Computed values

HSE06@PBE gives Si substituting for Ge in HfGeO4 [Cmmm] (1 in 4) a calculated maximum gap around the Fermi energy of 3.221 eV and a calculated occupied-unoccupied gap of 3.221 eV.

PET-MAD-S 1.6 (machine-learned potential) predicts that the point defect v_Al⁰ (next to 6 Al and 6 Co) in Al₅Co₂ [P6₃/mmc, hexagonal] (28-atom cell, Al-rich) has an E_form of 2.1 eV.

DFT-LDA gives the (1 1 0) face of zinc-blende Sn₀.₅Ge₀.₅ (11.0 Å film, hydrogen-capped) (remark: doubtful: it includes the strain energy of another functional's geometry) a surface energy referenced to the bulk and molecular H₂ of 0.363 J/m2.

DFT (PBE) predicts that the (0 1 0) face of Ga₂Zr [Cmmm, orthorhombic] (13.0 Å film) has a DOS within ~0.2 eV of EF of 0.350 states/eV per atom.

GFN1-xTB (tight binding) predicts that the point defect v_S⁰ (next to 2 Nb and 1 W) in a sheet of NbS₆W₂ (27-atom cell) has a DOS within ~0.4 eV of EF of 0.446 states/eV per atom.

Experimentally, Ba (Im-3m) has a bulk modulus of 10.3 GPa (300 K). DFT (PBEsol) predicts that Ba [Im3̄m, cubic] has a bulk modulus B of 9 GPa.

As measured, bulk GeO2 (rutile, P42/mnm) has a band gap of 4.6 eV. HSE06@PBE predicts that the (1 1 0) face of rutile GeO₂ (15.9 Å film) has a calculated band-gap energy of 2.9 eV.

DFT (PBE) gives CaCdF₄ [Pmmn, orthorhombic] a GH of 32.52 GPa, a Young's modulus (Voigt–Reuss–Hill average) of 86.66 GPa, a Poisson's ratio from the Hill-averaged bulk and shear moduli of 0.333, a polycrystalline longitudinal sound velocity of 5.338 km s⁻¹ and a transverse wave speed cT in a polycrystalline solid of 2.674 km s⁻¹.

DFT-LDA predicts that CN₃TaW₃ [P4mm, tetragonal] has a calculated band-gap energy of 0.0 eV.

DFT-LDA gives a two-dimensional crystal of 1T-HfSe₂ (1 layer) an ionization energy of 5.6 eV.

PBE+D3(BJ) predicts that BiBr₃ [C2/m, monoclinic] has an average layer spacing d_avg of 6.415 angstrom.

MACE-MPA-0 (machine-learned potential) predicts that SnIrO4 [I41md] has a bulk modulus B of 191 GPa.

When MnSb (P63/mmc) is measured, the ordered moment is 3.3 μB (powder, for Mn, 293 K, form factor extrapolated to H = 0, neutron diffraction). DFT (PBEsol) predicts that MnSb [P6₃/mmc, hexagonal] has a DOS within ~0.4 eV of EF of 0.879 states/eV per atom, a near-EF spin polarization of -34.75 % and a largest single-site spin moment (m_max) of 2.901 μ_B.

DFT (PBEsol) predicts that InTl [R3̄m, rhombohedral] (remark: doubtful: it includes the strain energy of another functional's geometry) has an E_f of 0.0 eV per atom.

DFT (PBE) gives T2-phase NaNbO₃ an elastic stiffness coefficient c44 of 82.57 GPa.

r2SCAN meta-GGA gives the point defect Pt_W⁰ in MoPt2-type Pt₂W (27-atom cell) a mean outward relaxation of the nearest neighbours around the defect of 0.033 angstrom and a maximum host-atom displacement Δr_max of 0.042 angstrom.

As measured, K3AuO (Pm-3m) has a volume of 28.78 Å³/atom (diffraction). DFT-LDA gives K3AuO [Pm-3m] a V/N of 26 Å³ per atom.

PBE+D3(BJ) predicts that the point defect Pb_Sb (site 3 of 5) in BiSb₅Te₆ [P3m1, trigonal] (1 in 15) has a cell length a of 4.314 angstrom, a length of lattice vector c of 23.48 angstrom, an average distance from the impurity site to the 6 nearest atoms of 3.175 angstrom and a change in average atomic volume of 0.408 %.

PET-OMat-S (machine-learned potential) gives the (0 0 1) face of Al₄Ti [Immm, orthorhombic] (7.0 Å film) a surface formation energy of 1.4 J/m2.

MACE-MPA-0 (machine-learned potential) gives AgCuNi [Cmcm, orthorhombic] a V/N of 14 Å³ per atom.

DFT (PBEsol) gives the (1 1 0) face of pyrite-type Se₂Zn (6.6 Å film) an electron affinity (EA) of 4.3 eV.

PET-OMat-S (machine-learned potential) predicts that ordered Hf₀.₅Ti₀.₅N [P3̄m1, trigonal] has an E_f of -1.5 eV per atom.

DFT (PBE) predicts that a two-dimensional crystal of ordered FeSe₀.₅S₀.₅ (remark: doubtful: it includes the strain energy of another functional's geometry) has a ΔE_mix vs. isostructural 2D FeS and 2D FeSe of -4.852 meV/atom.

DFT-LDA predicts that Al substituting for Zn in wurtzite ZnS [P63mc] (1 in 18) (remark: doubtful: it includes the strain energy of another functional's geometry) has a substitutional energy of 1.0 eV.